orthorhombic CdNZr2 (Cmcm, no. 63), on the lattice of Zr2ZnN by HSE06 → near-Fermi-level density of states (DOS, window half-width ≈ 0.2 eV) 0.336 states/eV per atom
orthorhombic CoIrLa (Imma, no. 74) by PBEsol → lowest zone-center optical phonon frequency (negative if imaginary) 73.25 cm^-1
pyrochlore Sc2Si2O7 (Fd-3m), +4.5% shear strain between [001] and [110] by r2SCAN → calculated direct gap Eg,dir 4.336 eV
orthorhombic GeLuSi (Cmcm, no. 63) by PBEsol → formation energy from the elements -0.6 eV per atom
RhBiS (P213), at 3 GPa by r2SCAN → harmonic mean of the directional hole effective masses 0.375 m0
monoclinic ordered Ta1.5Nb0.5O5 (Cm, no. 8), -0.8% biaxial strain in the (001) plane by PET-OMat-S+D3(BJ) (machine-learned potential) → energy difference ΔE with respect to the unstrained lattice 2.570 meV/atom, mean in-plane normal stress in the tension-positive convention -3.551 GPa
hexagonal SrNiO3 (P63/mmc), +0.8% biaxial strain in the (11-20) plane by r2SCAN → average volume per atom 12 Å3/atom
KGaGeO4 (I-4), I-4 order with 33% unlike pairs by MACE-MPA-0 (machine-learned potential) → formation energy from the elements -1.9 eV per atom
rock-salt YN (Fm-3m) by MS2 → average volume per atom 15 Å3/atom [experiment: volume 14.50 Å³/atom (diffraction)]
rhombohedral Ba2ClKO6 (R-3m, no. 166) by MACE-MPA-0 (machine-learned potential) → formation energy from the elements -1.1 eV per atom
SiSe2 (P-3m1), +2.25% biaxial strain in the (0001) plane, other dimensions held by rVV10 (remark: doubtful: the gap is so narrow that the bands may be inverted) → harmonic mean of the directional hole effective masses 0.848 m0
orthorhombic WSe2 (tungsten(IV) selenide) (Pmn21, no. 31), at 8 GPa by GFN1-xTB (tight binding) → near-Fermi-level density of states (DOS, window half-width ≈ 0.4 eV) 0.288 states/eV per atom, enthalpy difference with respect to the P-6m2 structure -96.27 meV/atom
ScInCS (P2/m) by HSE06 (remark: doubtful: it includes the strain energy of another functional's geometry) → formation energy from the elements -0.5 eV per atom
orthorhombic AgAl4Mn3 (Pmmm, no. 47) by PBEsol → formation energy from the elements -0.1 eV per atom
Ni2In-type Cu2In by AM05 → average volume per atom 15 Å3/atom
cubic Ca3O4Pb (Pm-3m, no. 221) by PBEsol → average volume per atom 15 Å3/atom
monoclinic Ba4PPt (P2/m, no. 10) by PBEsol → near-Fermi-level density of states (DOS, window half-width ≈ 0.2 eV) 0.677 states/eV per atom
tetragonal Pd3Sb4Sr2 (P-4m2, no. 115), on the lattice of Sr2Ni3Sb4 by PBEsol+SOC → calculated energy band gap 0.0 eV
trigonal CoCuNi (P3m1, no. 156) by PBEsol → near-Fermi-level density of states (DOS, window half-width ≈ 0.2 eV) 1.059 states/eV per atom, average vF 3.004 10⁵ m/s, spin polarisation near the Fermi level -67.24 %, maximum site-projected spin moment 1.570 μB
tetragonal Mg5Zr4 (I4/mmm, no. 139), -1% biaxial strain in the (110) plane by HSE06 → near-Fermi-level density of states (DOS, window half-width ≈ 0.2 eV) 0.464 states/eV per atom, energy difference ΔE with respect to the unstrained lattice 1.442 meV/atom, mean in-plane normal stress in the tension-positive convention -1.000 GPa
hexagonal ordered Sn2SiTe0.5Se0.5 (P-6m2, no. 187) by PET-MAD-S 1.6 (machine-learned potential) (remark: without LO-TO splitting) → ω_max(Γ) 227 cm^-1
Al6P3AsSb2 (P3m1), on the lattice of Ga6P3AsSb2 by PBEsol → incompressibility 74 GPa
tetragonal AlBLi2Se4 (I-4, no. 82) by PBEsol → incompressibility 47 GPa
orthorhombic Ag3Ba2Ga3SrY3 (Imm2, no. 44) by PBEsol → formation energy from the elements -0.3 eV per atom